compound  symmetry  system  method  result  observed
sodium cobalt oxide  P63/mmc, #194  temperature: 300  Boltzmann equation in PET-MAD, on a structure that the potential relaxed and DFT didn't  relative coherence contribution to the lattice thermal conductivity at 300 K (BTE, machine-learned potential) 2 %; relative contribution of four-phonon processes to the scattering of heat-carrying modes at 300 K, from the Boltzmann transport equation with a machine-learned potential 10 %; Λ_50 at 300 K (phonon BTE, MLIP) 39.2 nm  -
half-Heusler TiPtSn  -  temperature: 300  Boltzmann equation in PET-MAD, on a structure that the potential relaxed and DFT didn't  relative coherence contribution to the lattice thermal conductivity at 300 K (BTE, machine-learned potential) 0.0 %; relative contribution of four-phonon processes to the scattering of heat-carrying modes at 300 K, from the Boltzmann transport equation with a machine-learned potential 7 %; Λ_50 at 300 K (phonon BTE, MLIP) 117.6 nm  -
RaPtF6  R-3, #148  temperature: 300  Boltzmann equation in PET-MAD, on a structure that the potential relaxed and DFT didn't  relative coherence contribution to the lattice thermal conductivity at 300 K (BTE, machine-learned potential) 7 %; relative contribution of four-phonon processes to the scattering of heat-carrying modes at 300 K, from the Boltzmann transport equation with a machine-learned potential 12 %; Λ_50 at 300 K (phonon BTE, MLIP) 11.9 nm  -
AgLaSe2  P-421m  temperature: 300  Boltzmann equation in PET-MAD, on a structure that the potential relaxed and DFT didn't  relative coherence contribution to the lattice thermal conductivity at 300 K (BTE, machine-learned potential) 16 %; relative contribution of four-phonon processes to the scattering of heat-carrying modes at 300 K, from the Boltzmann transport equation with a machine-learned potential 14 %; Λ_50 at 300 K (phonon BTE, MLIP) 9.4 nm  -
ZnICl  Pna21, #33  temperature: 300  Boltzmann equation in PET-OMAD, on a structure that the potential relaxed and DFT didn't  relative coherence contribution to the lattice thermal conductivity at 300 K (BTE, machine-learned potential) 14 %; relative contribution of four-phonon processes to the scattering of heat-carrying modes at 300 K, from the Boltzmann transport equation with a machine-learned potential 29 %; Λ_50 at 300 K (phonon BTE, MLIP) 8.6 nm  -
MoFeGe  F-43m, #216  temperature: 300  Boltzmann equation in PET-OMat, on a structure that the potential relaxed and DFT didn't  relative coherence contribution to the lattice thermal conductivity at 300 K (BTE, machine-learned potential) 0.0 %; relative contribution of four-phonon processes to the scattering of heat-carrying modes at 300 K, from the Boltzmann transport equation with a machine-learned potential 3 %; Λ_50 at 300 K (phonon BTE, MLIP) 50.2 nm  -
tantalum pentoxide  C2/m, #12  temperature: 300  Boltzmann equation in PET-MAD, on a structure that the potential relaxed and DFT didn't  relative coherence contribution to the lattice thermal conductivity at 300 K (BTE, machine-learned potential) 6 %; relative contribution of four-phonon processes to the scattering of heat-carrying modes at 300 K, from the Boltzmann transport equation with a machine-learned potential 11 %; Λ_50 at 300 K (phonon BTE, MLIP) 16.5 nm  -
RaTe3  P-421m, #113  temperature: 300  Boltzmann equation in PET-MAD, on a structure that the potential relaxed and DFT didn't  relative coherence contribution to the lattice thermal conductivity at 300 K (BTE, machine-learned potential) 13 %; relative contribution of four-phonon processes to the scattering of heat-carrying modes at 300 K, from the Boltzmann transport equation with a machine-learned potential 12 %; Λ_50 at 300 K (phonon BTE, MLIP) 8.4 nm  -
LiCaSb  Pnma, #62  temperature: 300  Boltzmann equation in PET-MAD, on a structure that the potential relaxed and DFT didn't  relative coherence contribution to the lattice thermal conductivity at 300 K (BTE, machine-learned potential) 3 %; relative contribution of four-phonon processes to the scattering of heat-carrying modes at 300 K, from the Boltzmann transport equation with a machine-learned potential 8 %; Λ_50 at 300 K (phonon BTE, MLIP) 24.9 nm  -
ZnAu2O4  I41/a, #88  temperature: 300  Boltzmann equation in PET-MAD, on a structure that the potential relaxed and DFT didn't  relative coherence contribution to the lattice thermal conductivity at 300 K (BTE, machine-learned potential) 6 %; relative contribution of four-phonon processes to the scattering of heat-carrying modes at 300 K, from the Boltzmann transport equation with a machine-learned potential 11 %; Λ_50 at 300 K (phonon BTE, MLIP) 15.2 nm  -
Ba2CaLaSb3  P3c1, #158  temperature: 300  Boltzmann equation in PET-MAD, on a structure that the potential relaxed and DFT didn't  relative coherence contribution to the lattice thermal conductivity at 300 K (BTE, machine-learned potential) 39 %; relative contribution of four-phonon processes to the scattering of heat-carrying modes at 300 K, from the Boltzmann transport equation with a machine-learned potential 12 %; Λ_50 at 300 K (phonon BTE, MLIP) 12.3 nm; a-axis lattice thermal conductivity at 300 K (BTE, machine-learned potential) 0.38 W/mK; b-axis lattice thermal conductivity at 300 K (machine-learned interatomic potential, phonon BTE) 0.38 W/mK; lattice thermal conductivity κ_L in the c direction at 300 K from the phonon BTE with a machine learning interatomic potential 0.80 W/mK  -
rock-salt PbTe  Fm-3m  temperature: 300  Boltzmann equation in PET-OMAD, on a structure that the potential relaxed and DFT didn't  relative coherence contribution to the lattice thermal conductivity at 300 K (BTE, machine-learned potential) 5 %; relative contribution of four-phonon processes to the scattering of heat-carrying modes at 300 K, from the Boltzmann transport equation with a machine-learned potential 28 %; Λ_50 at 300 K (phonon BTE, MLIP) 8.1 nm; a-axis lattice thermal conductivity at 300 K (BTE, machine-learned potential) 2.57 W/mK; b-axis lattice thermal conductivity at 300 K (machine-learned interatomic potential, phonon BTE) 2.57 W/mK; lattice thermal conductivity κ_L in the c direction at 300 K from the phonon BTE with a machine learning interatomic potential 2.57 W/mK  thermal conductivity 2.3 W/(m K) (altaite, 298 K), thermal conductivity 2.5 W/(m K) (300 K)
KPtSbO4  Pnma, #62  temperature: 300  Boltzmann equation in PET-MAD, on a structure that the potential relaxed and DFT didn't  relative coherence contribution to the lattice thermal conductivity at 300 K (BTE, machine-learned potential) 6 %; relative contribution of four-phonon processes to the scattering of heat-carrying modes at 300 K, from the Boltzmann transport equation with a machine-learned potential 12 %; Λ_50 at 300 K (phonon BTE, MLIP) 12.8 nm  -
Na2HgSnSe4  Pmn21, #31  temperature: 300  Boltzmann equation in PET-MAD, on a structure that the potential relaxed and DFT didn't  relative coherence contribution to the lattice thermal conductivity at 300 K (BTE, machine-learned potential) 28 %; relative contribution of four-phonon processes to the scattering of heat-carrying modes at 300 K, from the Boltzmann transport equation with a machine-learned potential 27 %; Λ_50 at 300 K (phonon BTE, MLIP) 5.1 nm  -
NaRhO2  R-3m, #166  temperature: 300, grain: 20  Boltzmann equation in PET-MAD, on a structure that the potential relaxed and DFT didn't  relative coherence contribution to the lattice thermal conductivity at 300 K (BTE, machine-learned potential) 0.0 %; relative contribution of four-phonon processes to the scattering of heat-carrying modes at 300 K, from the Boltzmann transport equation with a machine-learned potential 10 %; Λ_50 at 300 K (phonon BTE, MLIP) 67.6 nm; mean phonon thermal conductivity κ_ph at 300 K and 20 nm grain size from the Boltzmann transport equation with a machine-learned interatomic potential 10.61 W/mK  -
Li2HfN2  P-3m1, #164  temperature: 300  Boltzmann equation in PET-MAD, on a structure that the potential relaxed and DFT didn't  relative coherence contribution to the lattice thermal conductivity at 300 K (BTE, machine-learned potential) 2 %; relative contribution of four-phonon processes to the scattering of heat-carrying modes at 300 K, from the Boltzmann transport equation with a machine-learned potential 7 %; Λ_50 at 300 K (phonon BTE, MLIP) 36.1 nm  -
KSmCu2As2  P-3m1, #164  temperature: 300  Boltzmann equation in PET-OMat, on a structure that the potential relaxed and DFT didn't  relative coherence contribution to the lattice thermal conductivity at 300 K (BTE, machine-learned potential) 2 %; relative contribution of four-phonon processes to the scattering of heat-carrying modes at 300 K, from the Boltzmann transport equation with a machine-learned potential 10 %; Λ_50 at 300 K (phonon BTE, MLIP) 20.1 nm  -
CoGaO3  R-3  temperature: 300  Boltzmann equation in PET-MAD, on a structure that the potential relaxed and DFT didn't  relative coherence contribution to the lattice thermal conductivity at 300 K (BTE, machine-learned potential) 1 %; relative contribution of four-phonon processes to the scattering of heat-carrying modes at 300 K, from the Boltzmann transport equation with a machine-learned potential 4 %; Λ_50 at 300 K (phonon BTE, MLIP) 62.4 nm  -
TlEr2In3O9  P63cm, #185  temperature: 300  Boltzmann equation in PET-OMat, on a structure that the potential relaxed and DFT didn't  relative coherence contribution to the lattice thermal conductivity at 300 K (BTE, machine-learned potential) 15 %; relative contribution of four-phonon processes to the scattering of heat-carrying modes at 300 K, from the Boltzmann transport equation with a machine-learned potential 11 %; Λ_50 at 300 K (phonon BTE, MLIP) 15.3 nm  -
KAlSe2  I4/mcm, #140  temperature: 300  Boltzmann equation in PET-MAD, on a structure that the potential relaxed and DFT didn't  relative coherence contribution to the lattice thermal conductivity at 300 K (BTE, machine-learned potential) 6 %; relative contribution of four-phonon processes to the scattering of heat-carrying modes at 300 K, from the Boltzmann transport equation with a machine-learned potential 21 %; Λ_50 at 300 K (phonon BTE, MLIP) 8.7 nm  -
BaPdF4  I4/mcm, #140  temperature: 300  Boltzmann equation in PET-MAD, on a structure that the potential relaxed and DFT didn't  relative coherence contribution to the lattice thermal conductivity at 300 K (BTE, machine-learned potential) 12 %; relative contribution of four-phonon processes to the scattering of heat-carrying modes at 300 K, from the Boltzmann transport equation with a machine-learned potential 20 %; Λ_50 at 300 K (phonon BTE, MLIP) 21.3 nm  -
CdPtO3  Cmcm, #63  temperature: 300  Boltzmann equation in PET-MAD, on a structure that the potential relaxed and DFT didn't  relative coherence contribution to the lattice thermal conductivity at 300 K (BTE, machine-learned potential) 1 %; relative contribution of four-phonon processes to the scattering of heat-carrying modes at 300 K, from the Boltzmann transport equation with a machine-learned potential 10 %; Λ_50 at 300 K (phonon BTE, MLIP) 19.7 nm  -
TlCuSnS3  P-31m, #162  temperature: 300  Boltzmann equation in PET-MAD, on a structure that the potential relaxed and DFT didn't  relative coherence contribution to the lattice thermal conductivity at 300 K (BTE, machine-learned potential) 15 %; relative contribution of four-phonon processes to the scattering of heat-carrying modes at 300 K, from the Boltzmann transport equation with a machine-learned potential 18 %; Λ_50 at 300 K (phonon BTE, MLIP) 6.1 nm  -
TlP2N3F2  Fdd2, #43  temperature: 300  Boltzmann equation in PET-MAD, on a structure that the potential relaxed and DFT didn't  relative coherence contribution to the lattice thermal conductivity at 300 K (BTE, machine-learned potential) 13 %; relative contribution of four-phonon processes to the scattering of heat-carrying modes at 300 K, from the Boltzmann transport equation with a machine-learned potential 16 %; Λ_50 at 300 K (phonon BTE, MLIP) 5.0 nm  -